We ran PBEsol+DMFT at 600 K with a fixed double counting, paramagnetic on AlGeMn6Ti4 (space group I4mm) and found that its Eg (DMFT, paramagnetic) is 0.0 eV, its DMFT mass enhancement 1/Z is 2.60, its linear specific-heat coefficient γ (DMFT, per f.u.) is 123.2 mJ/(mol K²), its maximum DMFT instantaneous local moment √⟨m_z²⟩ is 2.56 μ_B and its largest dynamically screened local magnetic moment along a single axis in the paramagnetic phase (DMFT) is 1.80 μ_B.

When Y2Fe3RhGe4 (space group P-4m2) is calculated with DFT (r2SCAN), the V/N is 17.0 A^3/atom.

When As2SSeTe (space group P21/c) is calculated with r²SCAN+rVV10, the V/N is 27.1 A^3/atom.

When B12PSi8 (space group P-1) (treated as non-magnetic) is calculated with DFT (r2SCAN), the V/N is 12.5 A^3/atom.

When Ga2IrOsTh3 (space group Imm2) is calculated with DFT (r2SCAN), the E_form is -0.68 eV per atom.

We ran DFT (r2SCAN) on the (130) surface plane of N4Ti5 (space group I4/m) and found that its surface energy per unit area is 1.74 J/m².

When AgAu6Zn2Al (space group P4mm) is calculated with r²SCAN+rVV10, the modulus of rigidity (G) is 17 GPa and the elastic modulus is 49 GPa.

We ran DFT (r2SCAN) on SiSn2 (space group P-3) and found that its V/N is 29.8 A^3/atom.

When C2TaTi2 (space group P-3m1) is calculated with DFT-PBEsol, the mass per unit volume is 8.25 g/cm³, the ΔE vs. competing phases is 58 meV/atom and the Fermi-level density of states is 0.69 per eV per atom.

We ran r²SCAN+U on NaBiCu2F8 (space group I422) and found that its V/N is 12.8 A^3/atom.

We ran DFT (r2SCAN) on Be13Si2P6 (space group I-43m) and found that its modulus of rigidity (G) is 81 GPa and its elastic modulus is 190 GPa.

When the (10-10) surface of SrF2 (space group P-62m) is calculated with DFT (r2SCAN), the surface energy per unit area is 0.71 J/m². Experiment gives SrF2 (fluorite, Fm-3m) a surface energy of 0.42 J/m² (controlled cleavage).

When Hf3Tc4W2Zn (space group P4/mmm) is calculated with DFT (r2SCAN), the V/N is 16.4 A^3/atom.

When IrO5V2 (space group Pm) is calculated with r²SCAN+U, the mass per unit volume is 7.46 g/cm³, the ΔE vs. competing phases is 77 meV/atom and the Fermi-level density of states is 0.18 per eV per atom.

We ran DFT (r2SCAN) on the (110) surface plane of Mg3Nb15Sn2 (space group P-4m2) and found that its surface energy per unit area is 1.92 J/m².

When the (110) surface plane of Fe6MnSi (space group Cmmm) is calculated with DFT (r2SCAN), the surface energy per unit area is 2.42 J/m².

We ran DFT (r2SCAN) on Ag4Ba2O3 (space group P63/mmc) and found that its magnetic moment per atom is 0.00 μ_B/atom.

We ran DFT (r2SCAN) on O3Sc2 (space group Immm) and found that its E_form is -3.78 eV per atom. Experiment gives O3Sc2 (Ia-3) a formation enthalpy of -1908 kJ/mol (298 K, Kubaschewski thermochemical tables).

When MoSe5Sn (space group P1) is calculated with r²SCAN+rVV10, the E_form is -0.48 eV per atom.

We ran DFT-PBEsol on NiP2S4Ti5 (space group Pmma) and found that its magnetic moment per atom is 0.00 μ_B/atom.

We ran DFT (r2SCAN) on YScF6 (space group P21/m) and found that its computed energy band gap is 6.55 eV.

When GaInN4Zn3 (space group R3m) is calculated with DFT (r2SCAN), the mass per unit volume is 6.08 g/cm³, the ΔE vs. competing phases is 91 meV/atom, the cohesive energy per atom is 3.29 eV per atom and the Fermi-level density of states is 0.03 per eV per atom.

When the (001) surface of Mn3Ir (space group I4/mmm) is calculated with DFT (r2SCAN), the surface energy per unit area is 2.01 J/m².

When GaIn2Mg (space group P4/mmm) is calculated with DFT (r2SCAN), the E_form is -0.03 eV per atom.

When Br2CoFLi (space group P21/m) is calculated with r²SCAN+U, the computed energy band gap is 2.63 eV.

We ran r²SCAN+rVV10 on CoCuFeS4Zn (space group P-421m) and found that its V/N is 18.2 A^3/atom.

When the (111) surface of Sc12Ni5In (space group Immm) (no spin) is calculated with DFT (r2SCAN), the work function φ is 3.59 eV.

When BO3Y (space group Pm-3m) is calculated with DFT (r2SCAN), the modulus of rigidity (G) is 144 GPa and the elastic modulus is 366 GPa.

We ran DFT (r2SCAN) on La3MoO6 (space group C2/m) and found that its maximum atomic magnetic moment μ_max is 1.03 μ_B, its μ0M is 0.00 T and its E(lowest non-FM order) − E(FM) is -182 meV per magnetic atom.

When BaCo2N3Nb (space group Cc) is calculated with DFT (r2SCAN), the magnetic moment per atom is 0.00 μ_B/atom.

When PdSeO3 (space group P21/m) is calculated with vdW-DF-cx, the mass per unit volume is 5.17 g/cm³ and the ΔE vs. competing phases is 4 meV/atom.

When Ca3CrO4 (space group Pmmm) is calculated with DFT (r2SCAN), the bulk modulus B is 119 GPa.